Calculations on LiNi₂Cu₉ intermetallic (P-3m1) with DFT (PBEsol) yield a polycrystalline longitudinal elastic wave velocity v_l of 5.176 km s⁻¹, a transverse acoustic velocity v_T in polycrystalline form of 2.541 km s⁻¹ and an elastic-constant Debye temperature T_D of 380.5 K.
With r2SCAN+D3(BJ), we obtain for InGa5Se5S (Cm) an E_form of -0.69 eV/atom.
With r2SCAN+D3(BJ)-ATM, we obtain for the (110) face of cesium zinc indium phosphide (CsZnInP₂) (C2/m) (film 11.9 angstroms in thickness) an ionization potential (IP) of 3.20 eV.
Calculations on NbMo₁₁Al₄ intermetallic (Amm2) with rev-vdW-DF2 yield a density of states within about 0.4 eV of the Fermi energy of 0.430 states/eV per atom.
As measured, MnCoGe (P63/mmc) has a = 4.087, c = 5.316 Å (hexagonal Ni2In-type, X-ray diffraction). With DFT (PBEsol), we obtain for manganese cobalt germanide (MnCoGe) (P6₃/mmc) an a of 4.030 Å, a c lattice constant of 5.032 Å, a volumetric mass density of 8.753 g/cm3, an average nearest-neighbor distance ⟨d_NN⟩ of 2.390 Å and a shortest nearest-neighbor distance of 2.327 Å.
Calculations on a neutral aluminum antisite on the palladium site (next to 4 Pd and 8 Pt) in Pt₄Pd₃Al intermetallic (I4/mmm) (32-atom host supercell) with DFT (r2SCAN) yield a density of states within about 0.4 eV of the Fermi energy of 0.800 states/eV per atom.
Calculations on the (100) face of V₃W₂Mo₃ intermetallic (Immm) (film 4.6 angstroms in thickness) with DFT (PBEsol) yield a density of states within about 0.2 eV of the Fermi energy of 1.254 states/eV per atom.
Calculations on germanium substituting for aluminum in FeGa₄Al intermetallic (I4/mcm) (on 1 of 4 sublattice sites) with DFT (r2SCAN) yield a density of states within about 0.4 eV of the Fermi energy of 0.407 states/eV per atom, a spin polarization near E_F of -41.70 %, a total magnetization of the cell of 5.26 μB and a maximum site-projected spin moment of 1.545 μB.
Calculations on the (010) surface of ZrTaW2C4 (P21/m) (4.7 Å film) with DFT (PBEsol) yield a theoretical energy band gap of 0.00 eV.
With DFT (LDA), we obtain for an isolated sheet of ScSeCl (Pmmn) (2-layer-thick film) an EA of 4.72 eV.
With WC, we obtain for SrMgPt2Zn (I-4m2) a density of states within about 0.4 eV of the Fermi energy of 0.343 states/eV per atom.
With rVV10, we obtain for gallium substituting for zinc in ZnN₂F₂ (C2/m) (on 1 of 7 sublattice sites) (remark: doubtful: the cell isn't fully relaxed) a substitutional energy of 1.19 eV.
With DFT (r2SCAN), we obtain for Y3InO6 (R-3) an a of 9.520 Å and a c lattice constant of 11.06 Å.
With PET-OMat-S (machine-learned potential), we obtain for Pt₃AuPd₂Cu₆ intermetallic (I4mm) a VRH shear modulus G of 47.18 GPa, an E_VRH of 129.4 GPa, a highest phonon frequency at q = 0 for the cell used in the calculation of 221.8 cm-1, an E_mix (ref. Pt₂PdCu₃ and Au₂PdCu₃, both P4/mmm) of -5.430 meV atom⁻¹, a ν_VRH of 0.371 and a polycrystalline longitudinal elastic wave velocity v_l of 4.104 km s⁻¹.
Calculations on manganese tantalum fluoride (MnTa₂F₁₂) (P-1) with SOGGA (remark: doubtful: it includes the strain energy of another functional's geometry) yield an E_form of -3.00 eV/atom.
With optPBE-vdW, we obtain for HfZrTiTe6 (Cm) a density of states within about 0.4 eV of the Fermi energy of 0.416 states/eV per atom.
Calculations on selenium substituting for copper in chalcopyrite copper indium disulfide (I-42d) (on 1 of 8 sublattice sites) with r2SCAN+D4 yield a substitutional energy of 2.44 eV.
Calculations on a neutral gallium vacancy (13-fold site) in BaIr₂PdGa₄ intermetallic (R-3m) (32-atom host supercell) with DFT (PBEsol) yield a density of states within about 0.4 eV of the Fermi energy of 0.446 states/eV per atom.
With DFT (r2SCAN), we obtain for Y₃Zn₂Ga intermetallic (P4/mmm) an E_form of -0.50 eV/atom.
Calculations on zirconium substituting for tantalum in 211 MAX phase Ta₂AlC (x_Zr = 2.78%) with DFT (r2SCAN) yield an a of 3.081 Å, a c lattice constant of 13.96 Å, an average distance from the dopant site to its 3 nearest neighbors of 2.256 Å and a ΔV/V (per-atom volumes) of 0.530 %.
With SevenNet-l3i5 (machine-learned potential), we obtain for Sr5Ta4O15 (P-3m1) an atomic volume of 13.8 Å³ per atom.
With DFT (r2SCAN), we obtain for aluminum substituting for indium (next to 2 Sb and 2 Te) in AgIn₃Sb₂Te₂ (P-4m2) (on 1 of 12 sublattice sites) a substitutional energy of -0.07 eV.
Calculations on PdAuSnBi (P3m1) with hybrid DFT (HSE06) yield a density of states within about 0.4 eV of the Fermi energy of 0.373 states/eV per atom.
With optB86b-vdW, we obtain for a neutral zirconium vacancy (site 3 of 3) in Zr₅C₄N (Immm) (30 atoms per supercell, pure elements as reference) (remark: doubtful: it includes the strain energy of another functional's geometry) an energy of formation of 7.86 eV.